DFT results

[PBE+D3] Cs2AuInBr6 in No. 225, cell parameters taken from Cs2AgInBr6 (remark: without LO-TO splitting): maximum zone-center phonon frequency (no LO-TO splitting) = 147 cm-1
[PBE+D3(BJ)] aluminum monosulfide in No. 186 (remark: without LO-TO splitting): maximum zone-center phonon frequency (no LO-TO splitting) = 501 cm-1
[PET-OMat-S (machine-learned potential)] Mg6S4SeTe in No. 156 (remark: without LO-TO splitting): maximum zone-center phonon frequency (no LO-TO splitting) = 383 cm-1
[LDA] HfTiO4 in I-4m2 (remark: without LO-TO splitting): maximum zone-center phonon frequency (no LO-TO splitting) = 704 cm-1
[MACE-MPA-0+D3(BJ) (machine-learned potential)] In2Ga2AlSb5 in No. 160, +0.75% biaxial strain parallel to (0001) (remark: without LO-TO splitting): maximum zone-center phonon frequency (no LO-TO splitting) = 290 cm-1
[r2SCAN] open-framework silicon (Si24) (remark: without LO-TO splitting): maximum zone-center phonon frequency (no LO-TO splitting) = 535 cm-1; vs expt.: Si (diamond, Fd-3m): highest zone-centre phonon 520.2 cm⁻¹ (single crystal, 298 K, Raman scattering)
[SevenNet-l3i5 (machine-learned potential)] ScPb2TaO6 in No. 38 (remark: without LO-TO splitting): maximum zone-center phonon frequency (no LO-TO splitting) = 709 cm-1; vs expt.: ScPb2TaO6 (Fm-3m): highest zone-centre phonon 823 cm⁻¹ (single crystal, Raman scattering)
[PBEsol] TiW in P21/m, +0.5% biaxial strain in the (001) plane (remark: without LO-TO splitting): maximum zone-center phonon frequency (no LO-TO splitting) = 265 cm-1
[SevenNet-0 (machine-learned potential)] Zn8S2Se3Te3 in Pmm2 (remark: without LO-TO splitting): maximum zone-center phonon frequency (no LO-TO splitting) = 278 cm-1
[MACE-MPA-0 (machine-learned potential)] GeS, sheet (remark: without LO-TO splitting): maximum zone-center phonon frequency (no LO-TO splitting) = 303 cm-1
[r2SCAN+rVV10] InGa3TeSe3 in No. 156, -0.75% biaxial strain parallel to (0001) (remark: without LO-TO splitting): maximum zone-center phonon frequency (no LO-TO splitting) = 300 cm-1
[MACE-MPA-0 (machine-learned potential)] HfZrSiO6 in No. 156 (remark: without LO-TO splitting): maximum zone-center phonon frequency (no LO-TO splitting) = 794 cm-1